Simulation summary

formula & space group & system & theory & result & expt. \\
\hline
PbFCl-type lanthanum fluoride sulfide & - & - & B1WC & calculated smallest direct gap 2.429 eV & optical gap = 3.0 eV (tetragonal, PbFCl type, diffuse reflectance) \\
rhombohedral AuSiAs & R3m, no. 160 & under uniaxial strain of -1.5% in the [11-20] direction & DFT-HSE06 & calculated smallest direct gap 1.915 eV & - \\
trigonal CdZnSSe & P3m1, no. 156 & - & DFT-HSE06 & calculated smallest direct gap 2.234 eV & Cd0.5Zn0.5S0.5Se0.5 (wurtzite, P63mc): band gap = 2.45 eV (film, 300 K, optical transmission) \\
NaCaBi & F-43m & - & DFT-HSE06 & calculated smallest direct gap 1.567 eV & - \\
trigonal KLiPdCl6 & P312, no. 149 & -1.6% (11-20) biaxial strain & DFT-PBEsol & calculated smallest direct gap 1.561 eV & - \\
ZnPbF6 & R-3 & - & GW (G0W0 from HSE06) & calculated smallest direct gap 4.215 eV & - \\
monoclinic AuAlS2 & C2/c, no. 15 & +0.75% (001) biaxial strain & DFT-PBEsol & calculated smallest direct gap 1.067 eV & - \\
PdP2 & C2/c & -0.8% uniaxial strain along [001] & DFT-HSE06 & calculated smallest direct gap 1.529 eV; energy relative to the unstrained cell 1.076 meV/atom; uniaxial stress, positive in tension -2.523 GPa & - \\